{"compound": "antiperovskite SnBa3O", "method": "DFT (LDA)", "atomic volume [Å³/atom]": 30.7, "measured": "volume 32.34 Å³/atom (diffraction)"}
{"compound": "SnGa4Zn3Sr2", "space_group": "No. 115", "method": "DFT-r2SCAN", "atomic volume [Å³/atom]": 21.3}